Computed values

DFT-HSE06 run on Cs3As2I9 (space group #164) finished: computed E_g^dir = 1.95 eV
DFT-r2SCAN run on K4ZnBeO4 (space group I222) finished: computed E_g^dir = 3.49 eV
DFT-HSE06 run on Tl2O2(CO3) (space group #63) finished: computed E_g^dir = 1.80 eV
r²SCAN+rVV10 run on Ca2CuCd2P3 (space group #187) finished: computed E_g^dir = 0.08 eV
DFT-HSE06 run on BaBiO2Cl (space group Cmcm) finished: computed E_g^dir = 4.39 eV [observed: band gap = 3.71 eV (powder, UV-vis diffuse reflectance)]
DFT-HSE06 run on NaLaVO4 (space group #129) finished: computed E_g^dir = 3.14 eV
DFT-HSE06 run on LiNbO3-type PbZnO3 (space group R3c) finished: computed E_g^dir = 1.20 eV
DFT-HSE06 run on CuAu-ordered CuInTe2 finished: computed E_g^dir = 0.87 eV [observed: CuInTe2 (I-42d): band gap = 1.06 eV]
DFT-PBEsol run on InPO4 (space group #141) finished: computed E_g^dir = 3.12 eV
DFT-HSE06 run on TlScF6 (space group R-3) finished: computed E_g^dir = 6.23 eV
DFT-r2SCAN run on Ba3Y4O9 (space group #146) finished: computed E_g^dir = 4.25 eV [observed: band gap = 5.59 eV (powder, diffuse reflectance)]
DFT-r2SCAN run on calcite-type GaBO3 (space group R-3c) finished: computed E_g^dir = 5.03 eV